Compound	Space group	Functional	Remark	Result	lab value
Bi2O3	C2	HSE06	-	computed least direct gap 3.75 eV; density 8.19 g/cm³; energy above competing phases 35 meV/atom	Bi2O3 (α (bismite), P21/c): density = 9.371 g/cm³ (298 K, X-ray density); Bi2O3 (β, tetragonal, P-421c): band gap = 2.58 eV
monoclinic LaTaO4	P21/c	HSE06	-	computed least direct gap 5.24 eV; computed band gap with spin-orbit coupling 5.08 eV; density 7.79 g/cm³; energy above competing phases -54 meV/atom	-
inverse spinel NiGa2O4	No. 91	HSE06	-	computed least direct gap 3.34 eV	NiGa2O4 (alloy, Fd-3m): band gap = 3.8 eV (film, spectroscopic ellipsometry)
K8Tl3Zn2F15	No. 107	r2SCAN	-	computed least direct gap 3.35 eV	-
Rb2CaHgF6	No. 14	HSE06	-	computed least direct gap 5.66 eV; computed band gap with spin-orbit coupling 5.21 eV	-
Li3YN2	No. 206	HSE06	-	computed least direct gap 3.33 eV	-
RbKBeSiSe4	No. 22	HSE06	-	computed least direct gap 3.74 eV	-
Ca6Bi2S9	P-3m1	r2SCAN+rVV10	-	computed least direct gap 1.73 eV	-
Cr2SnF8	No. 2	HSE06	-	computed least direct gap 3.93 eV	-
GaAlW3O12	No. 198	HSE06	-	computed least direct gap 6.15 eV	-
Y(O2)(OH)·3H2O	No. 11	HSE06	-	computed least direct gap 5.86 eV	-
DyInS2	No. 166	HSE06	4f levels left out	computed least direct gap 2.55 eV; computed band gap with spin-orbit coupling 1.49 eV	-
Rb2CuTaTe4	No. 70	HSE06	-	computed least direct gap 1.87 eV; computed band gap with spin-orbit coupling 1.50 eV	-
BiSbO3(SeO4)	No. 147	HSE06	-	computed least direct gap 4.06 eV; computed band gap with spin-orbit coupling 3.74 eV	-
Zn2PCl	Pna21	HSE06	-	computed least direct gap 3.02 eV; density 3.58 g/cm³; energy above competing phases 23 meV/atom	-
Cs2Cd2Te2S	No. 12	HSE06	-	computed least direct gap 2.51 eV; computed band gap with spin-orbit coupling 2.33 eV	-